Simulation summary

compound  space group  case  theory  remark  result  measured
GaB₃N₂P₂  Amm2  -  PET-MAD-S 1.6 (machine-learned potential)  -  volume 10 Å^3/atom  -
PtAg₃  Pm3̄m  -  DFT (PBEsol)  -  compression modulus 153 GPa  -
TiWC₂  Pmm2  -  DFT (PBEsol)  -  volume 10 Å^3/atom  -
Ba3HfTi2O9  P4mm  -1% uniaxial strain along [001]  r2SCAN+rVV10  doubtful  theoretical bandgap 2.2 eV  -
Ba2CaMoO6  Fm-3m  +3% biaxial strain in the (001) plane  HSE06@PBE  -  theoretical bandgap 3.7 eV  -
purple plague (Al₂Au)  Fm3̄m  -  BLYP  -  lowest zone-center optical phonon frequency (negative if imaginary) 208.0 1/cm  -
SnSi₂O₆  C2  -  HSE06@PBE  -  theoretical bandgap 5.1 eV  -
β-SnTe  -  -  PW91  -  volume 33 Å^3/atom  volume = 31.55 Å³/atom (diffraction)
CuAu-ordered Ga₂AsSb  P4̄m2  +3% uniaxial strain along [001]  PBE+D3(BJ)  -  E_strain 6.407 meV per atom; uniaxial stress σ (positive in tension) 2.062 GPa  -
Ni₂CuAl  P3m1  -  r2SCAN meta-GGA  -  mean density of states in a window of roughly ±0.4 eV centred on EF 0.544 states/eV per atom  -
HfFe₅Sn₂Ge₂  Cm  -  RPBE  doubtful: it includes the strain energy of another functional's geometry  formation energy per atom 0.0 eV per atom  -
HfZr₃SSe₇  P3m1  -  PBE+D3(BJ)  -  volume 24 Å^3/atom  -
frohbergite (FeTe₂)  -  -  DFT (PBE)  doubtful  mean density of states in a window of roughly ±0.2 eV centred on EF 0.146 states/eV per atom  -
Mg₂MnRhNi₄C₂  I4/mmm  -  DFT (PBEsol)  not the ground state  volume 11 Å^3/atom  -
Mn₃RhN  Pm3̄m  -  DFT (PBE)  doubtful: a missing or small moment may come from starting with too little spin, or none  compression modulus 293 GPa  -
H2PbRu2As2O10  C2/m  -  PET-OMat-S (machine-learned potential)  not the ground state  lowest zone-center optical phonon frequency (negative if imaginary) 42.29 1/cm  -
Sb  R3̄m  -  DFT-LDA  doubtful  mean density of states in a window of roughly ±0.4 eV centred on EF 0.467 states/eV per atom  -
Sc₄CdAs₄S  R3m  -  DFT (PBE)  -  volume 28 Å^3/atom  -
AlInP₂  P3̄m1  -  r2SCAN+D3(BJ)  -  mean density of states in a window of roughly ±0.2 eV centred on EF 0.384 states/eV per atom  -
alpha-LiGaO₂  -  +1.2% uniaxial strain along [11-20]  r2SCAN meta-GGA  doubtful  hole conductivity effective mass (directional harmonic mean) 1.612 m0  -
Mg₃Cu₃S₅Se  P3m1  -  PET-OMat-S (machine-learned potential)  -  volume 21 Å^3/atom  -
2H-PbI2  P-3m1  -1.2% biaxial strain in the (0001) plane  GW (G0W0 from PBE)  -  theoretical bandgap 3.0 eV  unstrained PbI2 (P-3m1): band gap = 2.5 eV (earlier measurements by other methods)
Zr3N4  Fd-3m  -  PET-OMat-S (machine-learned potential)  -  longitudinal wave speed cL in a polycrystal 7.258 km/s; isotropic aggregate VS 3.737 km/s; Debye temperature ΘD from the average sound velocity 520.3 K  -
W₂Se₃Te  Pmm2  -  PBE+D3(BJ)  -  formation energy per atom -0.4 eV per atom  -